scheelite-type ZnCaF4 | PET-MAD-S 1.6 (machine-learned potential) | V/N: 12.7 Å3/atom; vs experiment: volume 13.00 Å³/atom (diffraction)
rhombohedral GaInSbAs (R3m), (11-20) face, 4.3-Å-thick slab | SevenNet-0 (machine-learned potential) | surface energy σ: 0.32 J m-2
orthorhombic NiP (Pbca), (010) face, 6.9-Å-thick slab | WC | work function: 5.19 eV
monoclinic SiS2 (P21/c), two-dimensional crystal, thickness of 3 layers | PBE+D3(BJ) | valence band maximum below the vacuum level: 6.44 eV
orthorhombic TiGeO4 (Cmmm) | WC (remark: doubtful: it includes the strain energy of another functional's geometry) | heat of formation: -2.39 eV/atom
tetragonal AlGaScN3 (I4mm), zinc on the aluminum site (ZnAl), 1-in-5 doping, with -2% equibiaxial strain parallel to (001) | DFT-PBEsol | theoretical width of the largest electronic gap close to E_F: 0.728 eV | theoretical energy of the lowest unoccupied state relative to the highest occupied state: 0.000 eV
tetragonal Ti2HfN2O (I4mm), (110) face, 6.5-Å-thick slab | DFT (LDA) | average nearest-neighbour interatomic distance: 2.054 Å | z_max − z_min of the slab's atomic positions: 4.537 Å | shortest interatomic distance d_min: 1.952 Å
PbSbAsO6 (P312), (11-20) surface, 10.4 Å film | DFT-PBE | average nearest-neighbour interatomic distance: 1.928 Å | z_max − z_min of the slab's atomic positions: 10.19 Å | shortest interatomic distance d_min: 1.709 Å
trigonal SnSi5C6 (P3m1), neutral silicon vacancy (VSi) (site 1 of 5), 48-atom simulation cell | DFT-PBEsol | mean outward displacement of first-shell atoms from the defect site: 0.242 Å | greatest distance moved by any host atom: 0.282 Å
příbramite (CuSbSe2) (Pnma), (010) surface, 6.1 Å film | DFT-PBE | average nearest-neighbour interatomic distance: 2.435 Å | z_max − z_min of the slab's atomic positions: 4.223 Å | shortest interatomic distance d_min: 2.348 Å
rhombohedral AgAu (R-3m), (10-11) face, 5.0-Å-thick slab | DFT-PBE | work function: 4.98 eV
B2 KCl, (110) face, 10.9-Å-thick slab | HSE06@PBE | theoretical bandgap energy: 5.44 eV; vs experiment: bulk KCl (rock salt, Fm-3m): band gap 8.7 eV (mostly low-temperature values)
hexagonal BiNa3 (P63/mmc), (0001) face, 14.4-Å-thick slab | DFT-PBEsol (remark: doubtful: the gap is so narrow that the bands may be crossed or inverted) | theoretical bandgap energy: 0.04 eV; vs experiment: BiNa3 (P63/mmc): band gap 0.36 eV (film, 1 layer, 5 K, scanning tunnelling spectroscopy)
trigonal Al2SrSi2 (P-3m1) | PBE+D3(BJ) | density of states within about 0.4 eV of the Fermi energy: 0.144 states/eV per atom
Heusler SnCo2V, (110) face, 4.3-Å-thick slab | DFT-PBE (remark: doubtful) | surface energy σ: 1.34 J m-2
InGa2AlSbAs3 (Cm) | HSEsol | theoretical bandgap energy: 0.80 eV